DFT results

Task: estimate the WC result for CrO in P42/mmc (remark: not the ground state).
Answer: volume 11.3 Å3/atom

Q: What does PBEsol give for LaPRh in No. 194?
A: The ρλ along the c-axis is 21.94 10⁻¹⁶ Ω m², the Poisson's ratio (Voigt–Reuss–Hill average) is 0.364, the v_L (polycrystal) is 4.823 km s⁻¹, the transverse wave speed c_T in a polycrystalline solid is 2.227 km s⁻¹ and the Debye temperature Θ_D from the average sound velocity is 275.3 K.

Q: What does rev-vdW-DF2 give for ZrWSe2Te2 in P2/m?
A: The E_f is -0.54 eV/atom.

Q: What does r2SCAN give for CuZn2Ga in P4/mmm?
A: The D(E) averaged from about 0.2 eV below to about 0.2 eV above E_F is 0.287 states/eV per atom, the polarization-averaged intraband plasma energy is 9.000 eV, the unscreened plasma energy in the basal plane is 9.852 eV, the intraband plasma frequency ω_p (E ∥ c) is 6.992 eV, the direction-averaged resistivity scaling figure of merit (ρ_0λ) is 7.960 10⁻¹⁶ Ω m² and the basal-plane ρλ is 6.695 10⁻¹⁶ Ω m².

Q: What does CAM-B3LYP give for YIn2GaO6 in P-6m2?
A: The theoretical minimum direct energy gap is 6.378 eV.

Task: estimate the r2SCAN result for Ca4SeTe3 in No. 65 (uniaxial strain ε = -3% along [010]).
Answer: maximum first-shell Te–neighbour separation r_max 3.216 Å and average transverse strain 0.452 %

Q: What does PET-OMat-S (machine-learned potential) give for Cu2HfTi3 in No. 99?
A: The Hill-averaged shear modulus G_H is 52.08 GPa, the Hill-averaged Young's modulus is 136.1 GPa, the stiffness matrix element C11 is 183.5 GPa, the stiffness matrix element C12 is 64.93 GPa, the stiffness matrix element C13 is 101.2 GPa and the stiffness matrix element C33 is 153.1 GPa.

Q: What does PBEsol give for S2Se2Sn5Te in No. 160 (+2.4% (10-10) biaxial strain, out-of-plane dimension fixed)?
A: The E_strained − E_unstrained is 11.32 meV atom⁻¹ and the average in-plane normal stress (+ tensile, − compressive) is 2.750 GPa.

Task: estimate the r2SCAN result for TiAu2 in I4/mmm (+1.2% biaxial strain in the (100) plane).
Answer: lowest zone-center optical phonon frequency (negative if imaginary) 112.3 cm-1

Q: What does vdW-DF2 give for HfZrV2Ge2 in P4mm?
A: The volume is 17.8 Å3/atom.

Task: estimate the PBEsol result for AcRbS2 in No. 194.
Answer: volume 31.9 Å3/atom

Q: What does GAM give for GeLi2MgS2Se2 in No. 5 (remark: doubtful)?
A: The electron effective mass is 0.71 m_0.

Q: What does SevenNet-l3i5 (machine-learned potential) give for Al2PtRhTi2 in No. 187 (remark: without LO-TO splitting)?
A: The highest Γ-point phonon frequency is 295 cm-1.

Q: What does HSE06+D3(BJ) give for iodyl fluoride (IO2F) in No. 9 (ε_biax = +1% in the (010) plane) (remark: doubtful: it relaxed to a cell whose proportions differ from the given one's by over 8%)?
A: The lowest zone-center optical phonon frequency (negative if imaginary) is 85.21 cm-1.

Task: estimate the LDA result for CuFeN in No. 129 (P = 12 GPa).
Answer: magnetic moment 0.68 μ_B/atom

Q: What does HSE06+D3 give for Al2Ca2Se5 in No. 164 (ε_biax = +1% in the (0001) plane)?
A: The lowest zone-center optical phonon frequency (negative if imaginary) is 36.28 cm-1.

Task: estimate the HSE06 result for CrRuTaV in No. 99.
Answer: D(E) averaged from about 0.2 eV below to about 0.2 eV above E_F 0.221 states/eV per atom and ⟨v_F⟩ 4.923 10⁵ m/s

Task: estimate the HSE06+D3(BJ) result for As2F2H4Sn in No. 12.
Answer: theoretical energy gap 1.20 eV

Q: What does PBEsol+SOC give for Pd3Se2 in No. 155 (P = 2.5 GPa)?
A: The D(E) averaged from about 0.2 eV below to about 0.2 eV above E_F is 0.360 states/eV per atom.

Q: What does PET-MAD-S 1.6 (machine-learned potential) give for AlHf2Si2 in No. 71 (ε_biax = -0.8% in the (010) plane)?
A: The E_strained − E_unstrained is 1.711 meV atom⁻¹ and the average in-plane normal stress (+ tensile, − compressive) is -2.105 GPa.

Task: estimate the r2SCAN+D4 result for Be3As2 in P63/mmc (remark: without LO-TO splitting).
Answer: highest Γ-point phonon frequency 656 cm-1

Q: What does HSE06 give for MoRh2 in No. 71?
A: The volume is 14.0 Å3/atom.

Task: estimate the PET-MAD-S 1.6 (machine-learned potential) result for AuCuPbSe4Zn in No. 82.
Answer: incompressibility 52 GPa

Q: What does PBEsol give for cadmoselite (cadmium selenide) (ε_biax = -1.5% in the (0001) plane)?
A: The volume is 27.6 Å3/atom.
In experiments on unstrained CdSe (P63mc), the volume is 28.05 Å³/atom (diffraction).

Task: estimate the evGW0@PBEsol result for Cs2LiYBr6 in Fm-3m.
Answer: theoretical minimum direct energy gap 6.726 eV
Experimentally, Cs2LiYBr6 (Fm-3m) has a band gap of 5.7 eV.

Q: What does WC give for hafnium ditelluride (HfTe2) in No. 164?
A: The D(E) averaged from about 0.4 eV below to about 0.4 eV above E_F is 0.306 states/eV per atom.

Task: estimate the optB88-vdW result for CaNTl in No. 129.
Answer: theoretical energy gap 0.00 eV

Task: estimate the r2SCAN-L result for GaInTi2 in No. 123.
Answer: volume 17.3 Å3/atom

Q: What does Stillinger-Weber (force field) give for CdZn3Te3Se in Pmm2?
A: The transverse wave speed c_T in a polycrystalline solid is 2.074 km s⁻¹ and the Debye temperature Θ_D from the average sound velocity is 227.2 K.

Task: estimate the PBEsol+SOC result for Au6MoZn in No. 123.
Answer: theoretical energy gap 0.00 eV

Task: estimate the rev-vdW-DF2 result for 3R-tantalum(IV) sulfide in No. 160 (ε_biax = -2% in the (0001) plane).
Answer: D(E) averaged from about 0.2 eV below to about 0.2 eV above E_F 0.736 states/eV per atom, ⟨v_F⟩ 2.748 10⁵ m/s, E_strained − E_unstrained 13.85 meV atom⁻¹ and average in-plane normal stress (+ tensile, − compressive) -6.007 GPa

Q: What does HSE06 give for CoRuTaZn in No. 216?
A: The Hill-averaged shear modulus G_H is 128.6 GPa, the Hill-averaged Young's modulus is 327.2 GPa, the stiffness matrix element C11 is 380.4 GPa, the stiffness matrix element C12 is 169.0 GPa, the stiffness matrix element C44 is 146.6 GPa and the Poisson's ratio (Voigt–Reuss–Hill average) is 0.272.